DFT results

Calculations on rhombohedral In3GaN4 (space group R3m) with DFT (PBEsol) yield a lowest optical phonon frequency at Γ (imaginary shown as negative) of 61.17 cm⁻¹, a mean phonon thermal conductivity κph at a temperature of 300 K of 51.84 W/(m·K), a phonon thermal conductivity perpendicular to the c-axis at 300 K of 57.28 W/(m·K) and a Tr(κL)/3 at 300 K with zero isotopic mass variance of 52.80 W/(m·K). With DFT (PBEsol), we obtain for HfVWSi6 (space group Fmm2) a formation energy per atom of -0.4 eV per atom. Calculations on cubic pyrochlore Ca2Ta2O7 (under 2.5 GPa) with r2SCAN meta-GGA yield a volume of 13 Å^3/atom. Measurements on Ca2Ta2O7 (Fd-3m) at ambient pressure find a volume of 12.67 Å³/atom (diffraction). Calculations on hexagonal AgZn5 (space group P-62m) with DFT (PBEsol) yield a K0 of 103 GPa. Calculations on tetragonal CaHfPt2Sn (space group I-4m2) (in the CaTiPt2Sn lattice) with HSE06 hybrid DFT yield an electronic density of states near the Fermi level (within about 0.2 eV) of 0.463 states/eV per atom. With DFT (PBEsol), we obtain for orthorhombic Ag2BrCl (space group Cmmm) (remark: doubtful) an average high-frequency dielectric constant of 4.325 and a static refractive index n(0) averaged over directions of 2.080. With DFT-LDA, we obtain for orthorhombic BaTeI (space group Immm) a hole effective mass (harmonic mean over directions) of 1.298 m_0. Calculations on InAl3P3As (space group Pmm2) with HSE06 hybrid DFT yield a calculated band-gap energy of 2.1 eV. Calculations on B2 CoAl ([110], [001] shear strain component = +3.6%) with vdW-DF-cx (remark: without LO-TO splitting) yield a highest Γ-point phonon frequency of 366 cm⁻¹. With MACE-MPA-0 (machine-learned potential), we obtain for trigonal CaOsRuO6 (space group P312) a second-order elastic constant C44 of 23.53 GPa, a νH of 0.313, a polycrystalline longitudinal sound velocity of 4.332 km/s, a transverse acoustic velocity vT in polycrystalline form of 2.260 km/s and a Debye temperature from elastic constants of 317.7 K. With DFT (PBEsol), we obtain for MgAu2Zn (space group P4/mmm) a (ρλ)_avg over directions of 8.941 10⁻¹⁶ Ω m², a bulk resistivity × MFP, basal plane of 9.099 10⁻¹⁶ Ω m², a ρ × λ parallel to the c axis of 8.640 10⁻¹⁶ Ω m², a νH of 0.382, a polycrystalline longitudinal sound velocity of 3.517 km/s and a transverse acoustic velocity vT in polycrystalline form of 1.537 km/s. With LDA (VWN), we obtain for tetragonal RuTiAl (space group I4mm) a total magnetic moment per atom of 0.0 μB/atom. Calculations on orthorhombic Mg3ZrSc2Pd6 (space group Immm) with DFT (PBEsol) yield a formation energy per atom of -0.8 eV per atom. With r2SCAN meta-GGA, we obtain for tetragonal Zn4SnSe5 (space group I4/mmm) (in the Cd4SnSe5 lattice) a mean nearest-neighbor separation of 2.644 Å and a ⟨dNN⟩ (Zn site, 6-fold coordination) of 2.854 Å. With DFT (PBEsol), we obtain for rhombohedral B4PAsSb2 (space group R3m) (under uniaxial strain of +0.5% in the [11-20] direction) (remark: without LO-TO splitting) a highest Γ-point phonon frequency of 758 cm⁻¹. Calculations on YPb2SbO6 (space group C2/m) with vdW-DF2 (remark: without LO-TO splitting) yield a highest Γ-point phonon frequency of 654 cm⁻¹. Calculations on WMo2S5Te (space group P3m1) (+0.5% biaxial strain in the (0001) plane) with GFN1-xTB (tight binding) (remark: doubtful: it relaxed to a cell whose proportions differ from the given one's by over 8%) yield an E_strained − E_unstrained of 0.541 meV per atom and an average in-plane normal stress (+ tensile, − compressive) of 0.985 GPa. Calculations on CoSn2 (space group I4/mcm) with r2SCAN+rVV10 yield a volume of 18 Å^3/atom. As measured, it has a volume of 18.42 Å³/atom (diffraction). Calculations on tetragonal CaLa2Ga3 (space group P4/mmm) with MACE-MPA-0 (machine-learned potential) yield a volume of 26 Å^3/atom. Calculations on orthorhombic SiSe2 (space group Ibam) (under 8 GPa) with rVV10 yield a calculated band-gap energy of 0.6 eV. When SiSe2 (phase not stated) at ambient pressure is measured, the band gap is 2.4 eV. With rev-vdW-DF2, we obtain for ScZrP2 (space group P4/mmm) a volume of 18 Å^3/atom. With MS-PBEl, we obtain for Sc2Se (space group P-3m1) an electronic density of states near the Fermi level (within about 0.2 eV) of 1.218 states/eV per atom and a mean magnitude of the group velocity on the Fermi surface of 2.189 10⁵ m/s. Calculations on Mg2LaYZn4In2 (space group C222) with DFT (PBEsol) yield a K0 of 67 GPa. With DFT (PBEsol), we obtain for cubic Ba2TlTaO6 (space group Fm-3m) (under uniaxial strain of -0.8% in the [001] direction) a volume of 15 Å^3/atom. With revPBE0, we obtain for tetragonal MgAgP (space group P4/nmm) a calculated min. direct gap of 0.874 eV. Calculations on hexagonal WRuSi2 (space group P-6m2) with SCAN yield a calculated band-gap energy of 0.0 eV. Calculations on tetragonal Cd4BiTeSBr (space group I-4m2) with MACE-MPA-0 (machine-learned potential) (remark: without LO-TO splitting) yield a highest Γ-point phonon frequency of 183 cm⁻¹. Calculations on tetragonal Ca4GeTe5 (space group I4/mmm) with optB88-vdW (remark: doubtful) yield a hole effective mass (harmonic mean over directions) of 0.146 m_0. Calculations on hexagonal TiRu3 (space group P6_3/mmc) (in the MoRu3 lattice) with HSE06 hybrid DFT yield a calculated band-gap energy of 0.0 eV. Calculations on L12 TaRh3 ([110], [001] shear strain component = +2.25%) with TM yield an electronic density of states near the Fermi level (within about 0.2 eV) of 0.506 states/eV per atom, a mean magnitude of the group velocity on the Fermi surface of 5.336 10⁵ m/s, an E_strained − E_unstrained of 4.881 meV per atom and a τ of 4.805 GPa. With HISS, we obtain for orthorhombic Ca2Pd2CoNiP4 (space group C222) a volume of 16 Å^3/atom. Calculations on Ba2SnNbO6 (space group Fm-3m) with HSE06 hybrid DFT yield a calculated band-gap energy of 0.0 eV.